According to r²SCAN+rVV10, HgZn$_{15}$Ga$_2$Al$_2$S$_{16}$Cl$_{12}$ (P2) has a shear modulus of 19 GPa and a Young's modulus of 47 GPa.
At the r²SCAN level, MgZn$_4$S$_5$ (Imm2) shows a shear modulus of 33 GPa and a Young's modulus of 86 GPa.
At the r²SCAN level, Sc$_2$TaAgC$_2$ (P6$_3$/mmc) shows a shear modulus of 68 GPa and a Young's modulus of 174 GPa.
According to r²SCAN+rVV10, Zr$_6$SiBr$_{12}$ (R$\bar{3}$) has a shear modulus of 22 GPa and a Young's modulus of 53 GPa.
At the r²SCAN+U level, VO$_2$F (P3$_1$21) shows a shear modulus of 67 GPa and a Young's modulus of 137 GPa.
At the r²SCAN+U level, GeMo$_2$O$_5$ (C2/c) shows a shear modulus of 79 GPa and a Young's modulus of 207 GPa.
At the r²SCAN level, Co21Cu6Al23Si4 (P-43m) shows a shear modulus of 97 GPa and a Young's modulus of 242 GPa.
According to r²SCAN, LiMgAlO$_3$ (P3$_1$12) has a shear modulus of 133 GPa and a Young's modulus of 316 GPa.
At the r²SCAN level, SrMg2As2 (Pnma) shows a shear modulus of 23 GPa and a Young's modulus of 59 GPa.
At the r²SCAN level, Ni$_8$Zn$_6$Te (P4/mmm) shows a shear modulus of 61 GPa and a Young's modulus of 162 GPa.
At the r²SCAN+U level, Sr$_7$LaMn$_8$Se$_8$O$_{48}$ (P1) shows a shear modulus of 58 GPa and a Young's modulus of 150 GPa.
At the r²SCAN level, BaMn4FeGe2Sb (P4mm) shows a shear modulus of 37 GPa and a Young's modulus of 93 GPa.
According to r²SCAN, Ni5Ir2Al5Si3 (Pmm2) has a shear modulus of 88 GPa and a Young's modulus of 229 GPa.
At the r²SCAN level, MgTi$_3$CN$_3$ (Pm$\bar{3}$m) shows a shear modulus of 210 GPa and a Young's modulus of 498 GPa.
At the r²SCAN level, CaBiAlTiO6 (R3) shows a shear modulus of 88 GPa and a Young's modulus of 218 GPa.
At the r²SCAN+U level, La$_2$CoHfO$_6$ (P2$_1$/c) shows a shear modulus of 66 GPa and a Young's modulus of 173 GPa.
At the r²SCAN level, Ca9CdO10 (C2/m) shows a shear modulus of 78 GPa and a Young's modulus of 192 GPa.
At the r²SCAN level, Al$_{16}$GeAs$_{15}$ (I$\bar{4}$3m) shows a shear modulus of 35 GPa and a Young's modulus of 90 GPa.
According to r²SCAN, C15 NbCo$_2$ has a shear modulus of 88 GPa and a Young's modulus of 231 GPa. Measurements on it find a Young's modulus of 290 GPa (nanoindentation).
According to r²SCAN, Ba$_3$Y$_2$Ge$_3$O$_{12}$ (Ia$\bar{3}$d) has a shear modulus of 52 GPa and a Young's modulus of 134 GPa.
At the r²SCAN level, Nb2Mo4C5 (C2/m) shows a shear modulus of 138 GPa and a Young's modulus of 349 GPa.
At the r²SCAN level, LiMgAu (F$\bar{4}$3m) shows a shear modulus of 11 GPa and a Young's modulus of 31 GPa.
At the r²SCAN level, TmCuO$_2$ (R$\bar{3}$m) shows a shear modulus of 40 GPa and a Young's modulus of 111 GPa.
At the r²SCAN+U level, NiO (Fm$\bar{3}$m) shows a shear modulus of 108 GPa and a Young's modulus of 277 GPa. When NiO (Fm-3m) is measured, the shear modulus is 84 GPa (298 K, fully dense) and the Young's modulus is 231.9 GPa (single crystal, 298 K).
According to r²SCAN+rVV10, Ca$_2$Be(SO$_4$)F$_4$ (Amm2) has a shear modulus of 33 GPa and a Young's modulus of 86 GPa.
At the r²SCAN level, Co$_{12}$Ni$_9$Te$_4$ (Pmm2) shows a shear modulus of 61 GPa and a Young's modulus of 153 GPa.
According to r²SCAN, Hf$_7$SnO$_{16}$ (P1) has a shear modulus of 91 GPa and a Young's modulus of 238 GPa.
At the r²SCAN level, ThP$_2$O$_7$ (P2$_1$) shows a shear modulus of 19 GPa and a Young's modulus of 50 GPa.
According to r²SCAN, Ba$_6$Y$_6$RhPd$_{24}$Zn$_8$ (Pm$\bar{3}$m) has a shear modulus of 34 GPa and a Young's modulus of 91 GPa.
At the r²SCAN+rVV10 level, W$_2$TeSe$_3$ (P6$_3$/mmc) shows a shear modulus of 35 GPa and a Young's modulus of 84 GPa.
At the r²SCAN level, MgPd$_2$Ga (Fm$\bar{3}$m) shows a shear modulus of 33.8 GPa and a Young's modulus of 93.5 GPa.
According to PBEsol, Hf3TaWSi3N (P-31m) has a shear modulus of 137 GPa and a Young's modulus of 339 GPa.